Gd2Sn2O7 (Fd-3m): theory against experiment

### Lattice constant a
| source | value | notes |
|---|---|---|
| expt. | 10.459 Å | powder X-ray diffraction |
| expt. | 10.46 Å | pyrochlore |
| expt. | 10.45 Å | pyrochlore, powder, quoted from literature |
| PBE+U | 10.59 Å | calculated |
| PBE | 10.58 Å | calculated |
| PBEsol | 10.45 Å | calculated |

### Band gap
| source | value | notes |
|---|---|---|
| expt. | 4.9 eV | experimental value quoted from Pei et al. |
| PBEsol | 2.76 eV | calculated |
| PBE | 2.64 eV | calculated |
| r2SCAN | 3.61 eV | calculated |
| HSE06 | 4.53 eV | calculated |

### Highest zone-center phonon (calculated without LO-TO splitting)
| source | value | notes |
|---|---|---|
| expt. | 741 cm⁻¹ | Raman |
| r2SCAN | 733 cm⁻¹ | calculated |
| PBEsol | 707 cm⁻¹ | calculated |